DFT results

Within PET-OMat-S (machine-learned potential), AuScO₂ (space group #194) (+3% biaxial strain parallel to (0001)) is found to have a volume of 14.8 A^3/atom.
Within DFT-PBEsol, MoRe₆Co (space group #187) is found to have an E_f of 0.06 eV/atom.
Within PET-OMat-S (machine-learned potential), HAuO2 (space group Pnma) (at 10 GPa) is found to have a volume of 10.2 A^3/atom.
K₃Cl₂Br (space group #164) (+2% biaxial strain parallel to (0001)) was studied in DFT-PBE, where its volume equals 29.8 A^3/atom.
α-quartz SiO2 (space group P3221) (at 6 GPa) was studied in DFT-PBE, where its theoretical minimum direct band gap equals 6.262 eV. Experimentally, SiO2 (P42/mnm) at ambient pressure has an optical gap of 8.75 eV (single crystal, 290 K, optical absorption threshold).
In2O (space group Pn-3m) was studied in rSCAN, where its volume equals 21.3 A^3/atom.
TiMoC (space group P3m1) (+2.4% biaxial strain in the (10-10) plane, other dimensions held) was studied in DFT-PBE, where its density of states within about 0.2 eV of the Fermi energy equals 0.630 states/eV per atom, its mean carrier speed at the Fermi energy equals 1.827 10⁵ m/s, its energy relative to the unstrained structure equals 19.91 meV/atom and its mean in-plane stress σ_∥ (positive = tensile) equals 10.71 GPa.
Within PET-OMAD-S (machine-learned potential), ordered W₀.₅Mo₀.₅O₃ (space group #123) is found to have a volume of 13.7 A^3/atom.
BiAuNiSn (space group #156) was studied in DFT-r2SCAN, where its density of states within about 0.2 eV of the Fermi energy equals 0.452 states/eV per atom and its mean carrier speed at the Fermi energy equals 7.642 10⁵ m/s.
Cu2CdGeO4 (space group P-3m1) was studied in PBE+D3(BJ), where its cell length a equals 3.072 Å, its c equals 11.43 Å, its crystal density equals 6.683 g/cm³ and its average nearest-neighbor distance equals 2.070 Å.
AgTe (space group #194) was studied in DFT-HSE06, where its theoretical bandgap energy equals 0.00 eV. When AgTe (orthorhombic, Pnma) is measured, the band gap is 0.73 eV.
HoEuPd₃Ga₅ (space group #36) was studied in PBE+U, where its cell length a equals 4.378 Å, its lattice constant b equals 25.48 Å and its c equals 6.846 Å.